Simulation summary

## Ga₂NiCo (No. 123), (4,4) superlattice
CHGNet 0.3.0 (machine-learned potential) results
volume: 12 Å³/atom

## HgSnSe (Cmme)
PET-OMat-S (machine-learned potential) results
volume: 29 Å³/atom

## MnSeS (No. 164), (4,4) superlattice
r2SCAN+rVV10 results
volume: 20 Å³/atom

## MgZrO3 (R3c)
PBEsol results
volume: 11 Å³/atom

## CrB4 (Pnnm)
r2SCAN results
volume: 7 Å³/atom
experiment: CrB4 (Immm): volume 7.45 Å³/atom (diffraction)

## CdHgS₂ (No. 8)
PBEsol results
volume: 25 Å³/atom

## Sc2Ag2Cu2InGa (P-4m2), 1 + 1 superlattice
HSE12 results
volume: 17 Å³/atom

## Zn₂AuCdY₄ (No. 25), (1,1) superlattice
r2SCAN results
volume: 24 Å³/atom

## RbBrCl2 (R-3m)
SevenNet-l3i5 (machine-learned potential) results
volume: 33 Å³/atom

## BaFeCoP2 (I-4m2)
HSE03 results
volume: 17 Å³/atom

## Ge2InGaBi2Se2 (P3m1), 1 + 1 superlattice
rev-vdW-DF2 results
volume: 29 Å³/atom

## GdScCu4 (Pmna), 2 + 2 superlattice
PBEsol results
volume: 16 Å³/atom

## CdZnPt₄Ca₄ (No. 47), (1,1) superlattice
PET-OMAD-S (machine-learned potential) results
volume: 21 Å³/atom

## SnCdSe (No. 67)
PBEsol results
volume: 25 Å³/atom

## Hf2Rh3 (I4/mmm)
PET-OMAD-S (machine-learned potential) results
volume: 16 Å³/atom

## rock-salt CdS (Fm-3m)
PBEsol results
volume: 20 Å³/atom
experiment: CdS (F-43m): volume 24.81 Å³/atom (diffraction)

## PtRh₃ (No. 139)
r2SCAN results
volume: 14 Å³/atom

## ZrO2 (Pnma)
PBEsol results
volume: 14 Å³/atom
experiment: ZrO2 (P21/c): volume 11.70 Å³/atom (diffraction)

## CuLiSr₂P₂ (No. 25), (2,2) superlattice
r2SCAN results
volume: 22 Å³/atom

## TaLuS₄ (No. 10)
rVV10 results
volume: 23 Å³/atom

## CoTi₂Y (No. 11)
PBEsol results
volume: 18 Å³/atom

## Sr4CaCdN2Bi2 (P4/mmm), 1 + 1 superlattice
r2SCAN results
volume: 26 Å³/atom

## K2AlInSb2 (P2/m), 2 + 2 superlattice
r2SCAN results
volume: 35 Å³/atom

## Ga₄P₂SbAs (No. 8), (1,1) superlattice
PET-OMAD-S (machine-learned potential) results
volume: 23 Å³/atom

## Ta4ReWMnCr (Pm), 2 + 2 superlattice
PET-OMat-S (machine-learned potential) results
volume: 16 Å³/atom

## AuCuSc₄Hf₂ (No. 47), (2,2) superlattice
r2SCAN results
volume: 21 Å³/atom

## WB₂ (No. 166)
r2SCAN+SOC results
volume: 10 Å³/atom
experiment: WB2 (P6/mmm): volume 8.03 Å³/atom (diffraction)

## PbGe₅ (No. 11)
r2SCAN results
volume: 26 Å³/atom

## CuNiZn2Ge (P2/c), 2 + 2 superlattice
PBEsol results
volume: 14 Å³/atom

## VTe₂ (No. 164)
SCAN+rVV10 results
volume: 26 Å³/atom
experiment: VTe2 (C2/m): volume 24.47 Å³/atom (diffraction)

## Fe2SiSe (Cmcm)
r2SCAN results
volume: 15 Å³/atom

## GaAlSSe₂ (No. 25), (2,2) superlattice
PBEsol results
volume: 27 Å³/atom